DFT results

| Compound | Space group | Case | Theory | Remark | Result | measured |
|---|---|---|---|---|---|---|
| cubic HfVCo4 | F-43m | Zr_Hf center, site fraction 1/4 | GGA-PBEsol | doubtful | net spin moment of the cell 5.419 μB | - |
| tetragonal CsPbCl2Br | P4/mbm | - | N12-SX | - | calculated band gap 2.91 eV | CsPbCl2Br (alloy, Pnma): band gap 2.88 eV |
| monoclinic ordered In0.25Ga0.75Se | P2/m | 2D sheet, 1-layer | HSE06+D3 | doubtful | electron affinity 3.77 eV | - |
| orthorhombic AuAg | Pmma | - | r²SCAN | - | formation energy -0.07 eV per atom | Ag0.5Au0.5 (alloy, Fm-3m): formation enthalpy -0.95 kcal/mol (solid solution) |
| tetragonal Ce2Pd2In | P4/mbm | Cd_In center, site fraction 1/6 | GGA-PBEsol | - | lattice constant a 7.677 Å; lattice constant c 3.766 Å; mean distance from the doped site to its 14 nearest neighbours 3.345 Å; change in volume per atom -0.003 % | - |
| NpO | Fm-3m | - | GGA-PBEsol | - | Poisson's ratio (Hill average) 0.277; longitudinal speed of sound in a polycrystal 4.731 km/s; transverse speed of sound in a polycrystal 2.630 km/s; elastic Debye temperature 364.3 K | - |
| orthorhombic Ba4Ti3O10 | Fmm2 | vanadium-on-Ti substitution (site 1 of 2), site fraction 1/6 | r²SCAN | doubtful | calculated widest gap near the Fermi level 1.078 eV | - |
| orthorhombic La4Ir3Ga | Pmm2 | Pt_Ir center (site 2 of 3), site fraction 1/12 | r²SCAN | - | density of states within about 0.4 eV of the Fermi level 0.614 states/eV per atom | - |